## scandium indium telluride (ScInTe3) [No. 11]
HSE results
calculated bandgap energy: 1.3 eV

## cadmium mercury zinc selenide (Cd2HgZnSe4) [No. 8]
HSE results
calculated bandgap energy: 1.1 eV

## indium gallium phosphide (InGa6P7) [No. 160]
DSH+SOC results
calculated bandgap energy: 2.0 eV

## Pb3 S2 Se1 [No. 139], at 4 GPa
HSE results
calculated bandgap energy: 0.5 eV

## 4H-SnS2 [P63mc], -3.6% uniaxial strain along [11-20]
r2SCAN+rVV10 results
calculated bandgap energy: 1.4 eV
experiment: unstrained SnS2 (4-layer polytype, P63mc): band gap = 2.22 eV (optical absorption)

## Cu2 S2 Se2 Si1 Zn1 [No. 5]
DD-RSH-CAM results
calculated bandgap energy: 2.6 eV

## Mg2NbPd3 [P4/mmm]
r2SCAN+SOC results
calculated bandgap energy: 0.0 eV

## Al4 As3 Sb1 [No. 156]
r²SCAN results
calculated bandgap energy: 1.1 eV

## sodium gold bromide (Na4AuBr3) [No. 65]
r²SCAN results
calculated bandgap energy: 2.8 eV

## CdTiSeO6 [P312]
B3LYP results
calculated bandgap energy: 3.3 eV

## Ba4 C1 P1 [No. 10]
HSE03+SOC results
calculated bandgap energy: 0.0 eV

## Au2SiS3 [Cc]
GGA-PBEsol results
calculated bandgap energy: 1.5 eV